First-principles data

crystal & space group & system & functional & result & measured \\
\hline
Mn5CoNi & R3m & +2% biaxial strain in the (0001) plane, other dimensions held & PBEsol & calculated electronic band gap 0.0 eV & - \\
VCdF$_{6}$ & Fm$\bar{3}$m & ↑↓↑↓ spin stacking of (111) planes & PBEsol & highest spin moment of any atom 0.827 Bohr magnetons; relative energy vs. FM start 6.33 meV per V atom & - \\
EuPo & Fm-3m & - & r2SCAN & mean atomic volume 38 Å³/atom & volume 37.93 Å³/atom (diffraction) \\
delafossite AgAlO2 & R-3m & - & LDA & calculated electronic band gap 1.5 eV & band gap 3.2 eV (3-layer polytype, powder, diffuse reflectance) \\